- Sb$_{2}$PBi [No. 122]: GGA-PBEsol (remark: doubtful) DOS within ~0.2 eV of E$_{F}$ 0.570 states/eV per atom
- orthorhombic MnAl$_{6}$, -1.5% uniaxial strain along [001]: r²SCAN+rVV10 DOS within ~0.4 eV of E$_{F}$ 0.315 states/eV per atom, ΔE vs. the undeformed cell 1.509 meV atom⁻¹, uniaxial stress (tension positive) -2.330 GPa
- LiReO$_{4}$ [No. 110]: MACE-MPA-0+D3(BJ) (machine-learned potential) incompressibility 30 GPa
- ZrCu$_{2}$Ni$_{2}$In [No. 115]: GGA-PBEsol V/N 13.8 Å^3/atom
- MgCdSeTe [No. 160], -1% biaxial strain in the (10-10) plane: GW (G₀W₀@r²SCAN) calculated electronic band gap 2.17 eV
- MgPtNiIn [No. 216]: r²SCAN ρ 10.43 g/cm³, mean nearest-neighbour (NN) spacing 2.729 angstrom, a-axis lattice constant 6.301 angstrom, mean bond length between the Pt site and its 8 nearest neighbours 2.729 angstrom
- Ca$_{2}$Ta$_{2}$O$_{7}$ [No. 227]: GGA-PBEsol V/N 12.9 Å^3/atom; vs expt.: volume = 12.67 Å³/atom (diffraction)
- HfZrTi$_{2}$Se$_{8}$, 2D sheet, -0.5% uniaxial strain in its plane, at right angles to a shortest lattice vector: N12-SX calculated electronic band gap 0.56 eV
- Mg$_{2}$Sc$_{6}$O [No. 225]: HSE DOS within ~0.2 eV of E$_{F}$ 0.701 states/eV per atom, Hill shear modulus 46.04 GPa, VRH-averaged elastic modulus E 111.7 GPa, C$_{11}$ 103.0 GPa, C$_{12}$ 46.04 GPa, C$_{44}$ 63.56 GPa
- Cr$_{5}$B$_{3}$ [No. 140]: r²SCAN-L DOS within ~0.4 eV of E$_{F}$ 0.826 states/eV per atom
- Hf2TaSi2Ge [Cmmm]: r²SCAN ρ 10.77 g/cm³, mean nearest-neighbour (NN) spacing 2.653 angstrom, a-axis lattice constant 3.779 angstrom, lattice parameter b 4.790 angstrom, cell length c 11.36 angstrom, mean bond length between the Ta site and its 12 nearest neighbours 2.887 angstrom
- Pb$_{2}$P$_{2}$O$_{5}$ [No. 71]: r²SCAN ρ 5.271 g/cm³, mean nearest-neighbour (NN) spacing 1.828 angstrom, a-axis lattice constant 4.063 angstrom, lattice parameter b 5.633 angstrom, cell length c 15.31 angstrom, mean bond length between the P site and its 3 nearest neighbours 1.655 angstrom